C54 TiSi₂, uniaxial ε_[001] = -1.5%, ε⊥ = 0 / PBE / mean distance to the nearest neighbour 2.515 Å / shortest distance from Ti to its first shell of neighbours 2.529 Å / longest distance from Ti to its first shell of neighbours 2.781 Å
orthorhombic VCr₃N₄ [#47] / PET-OMat-S (machine-learned potential) (remark: not the ground state) / volume 8.8 Å³/atom
RuNiGe4 [R-3m] / WC (remark: doubtful: it includes the strain energy of another functional's geometry) / formation energy -0.16 eV/atom
orthorhombic LaYAl₂O₆ [#44] / PBEsol (remark: doubtful) / hole mass (harmonic mean over directions) 1.034 m_e
tetragonal Fe₂CoPt₅Ni₂ [#99], -0.5% biaxial strain parallel to (100) / PBE / volume 13.6 Å³/atom
tetragonal BaTiO₃ [#99], under biaxial strain of +3% in the (100) plane, other dimensions fixed / revPBE (remark: doubtful) / hole mass (harmonic mean over directions) 1.246 m_e
monoclinic AlTaO₄ [#15] / r²SCAN (remark: doubtful: it includes the strain energy of another functional's geometry) / formation energy -3.12 eV/atom
trigonal ordered CuS₀.₅Se₀.₅ [#156], under 5 GPa pressure / PBE / volume 17.6 Å³/atom
orthorhombic LaSO [#64] / MACE-MPA-0 (machine-learned potential) / lowest optical phonon at the zone centre (negative if imaginary) 105.6 cm⁻¹
hexagonal ordered V₅Sn₁.₅Si₁.₅ [#189], -3.6% biaxial strain parallel to (101̄0) / r²SCAN / lattice constant c 4.845 Å / density 6.830 g/cm³ / mean distance to the nearest neighbour 2.449 Å / shortest distance from Sn to its first shell of neighbours 2.567 Å / longest distance from Sn to its first shell of neighbours 2.990 Å / strain normal to the (10-10) plane 3.862 %
tetragonal TmNi₄C₄ [#86] / PBE / formation energy 0.11 eV/atom
trigonal SnReS₂Se₂ [#156] / HSE06 / calculated band gap 0.00 eV
orthorhombic ordered As₂S₂Te₀.₅Se₀.₅ [#44], uniaxial ε_[100] = +3%, ε⊥ = 0 / HSE06@PBE / calculated band gap 2.08 eV
B2 AlPd, +0.8% axial strain in the [110] direction / PBE / volume 14.7 Å³/atom
Mg2Sn [Fm-3m], on the lattice of Mg2Pb / MACE-MPA-0 (machine-learned potential) / lowest optical phonon at the zone centre (negative if imaginary) 165.5 cm⁻¹
cubic Li₃CrS₄ [#215] / LDA / density of states within about 0.2 eV of the Fermi level 0.432 states/eV per atom / spin polarisation near the Fermi level 99.65 % / largest spin moment on one atom 0.905 μB
monoclinic ordered Sn₀.₁Si₀.₄Ge₀.₅ [#8] / SevenNet-0 (machine-learned potential) / bulk modulus 65 GPa
NaLiH2 [P4/mmm] / PET-OMAD-S+D3(BJ) (machine-learned potential) / bulk modulus 30 GPa
hexagonal BaSb₂ [#191] / PET-MAD-S 1.6 (machine-learned potential) / elastic constant C44 9.71 GPa / Poisson's ratio (Hill average) 0.349 / longitudinal speed of sound in a polycrystal 2.978 km/s / transverse speed of sound in a polycrystal 1.435 km/s / elastic Debye temperature 144.5 K
Ti6ZnSn [P-6m2], +1% biaxial strain in the (11-20) plane / PET-OMAD-S (machine-learned potential) / volume 16.7 Å³/atom
TlCdCl3 [Pm-3m] / PET-OMAD-S (machine-learned potential) (remark: without LO-TO splitting) / highest zone-center phonon frequency 264 cm-1
rhombohedral Ti₅C₂N₃ [#166] / GFN1-xTB (tight binding) / volume 9.5 Å³/atom
cubic Au₈S [#216] / PBEsol / density 15.28 g/cm³ / mean distance to the nearest neighbour 2.594 Å / lattice constant a 8.874 Å / shortest distance from Au to another atom 2.213 Å
tetragonal Sc₂InN₃ [#139], -1.5% axial strain in the [001] direction / SevenNet-0 (machine-learned potential) / volume 11.9 Å³/atom
rhombohedral SrAl₂B₂S₇ [#155] / HSE06 / calculated band gap 3.50 eV
monoclinic TiNbCN [#8], +1.5% biaxial strain parallel to (001) / r²SCAN / density of states within about 0.4 eV of the Fermi level 0.341 states/eV per atom / energy relative to the unstrained cell 7.972 meV/atom / mean in-plane stress, positive in tension 8.237 GPa
rhombohedral CaTi₄S₈ [#166], uniaxial ε_[112̄0] = +2%, ε⊥ = 0 / PBE (remark: doubtful) / density of states within about 0.4 eV of the Fermi level 0.486 states/eV per atom
rock-salt ScN [#225] / HSE06 (remark: doubtful: the step to a band edge, which was taken from another method's bands, may not hold here) / calculated smallest direct gap 2.030 eV; vs measured: smallest direct gap = 2.1 eV (rock-salt)
monoclinic MgHfSi₂O₇ [#5], +1.2% biaxial strain parallel to (010) / PBEsol / calculated smallest direct gap 4.761 eV
MnCoAgSn [F-43m] / SevenNet-l3i5 (machine-learned potential) / formation energy 0.14 eV/atom
monoclinic RbSO₂F [#11], -1% biaxial strain parallel to (001) / PBEsol / volume 18.8 Å³/atom; vs measured: unstrained RbSO2F (P21/m): volume = 19.46 Å³/atom (diffraction)
cubic Na₃SbO₄ [#218], +1% biaxial strain parallel to (111) / PBEsol / volume 15.2 Å³/atom; vs measured: unstrained Na3SbO4 (P2/c): volume = 12.21 Å³/atom (diffraction)